DFT results

compound & space group & case & observed & theory & remark & result \\
\hline
TiAg & Pmma & -2.4% biaxial strain in the (010) plane & - & EAM (force field) & - & lowest optical phonon at the zone centre (negative if imaginary) 76.57 cm⁻¹ \\
molybdenum monophosphide & P-6m2, hexagonal & - & Debye temperature 573 K (hexagonal WC-type, single crystal, calorimetric, specific heat) & r2SCAN & - & elastic Debye temperature 607.3 K \\
YHgOSe & C2, monoclinic & - & - & MACE-MPA-0 (machine-learned potential) & doubtful & formation energy -2.0 eV per atom \\
PtNiCr$_{2}$N & P4/mmm, tetragonal & - & - & PET-OMat-S (machine-learned potential) & - & highest zone-centre vibration of the computed cell 610.1 cm⁻¹ \\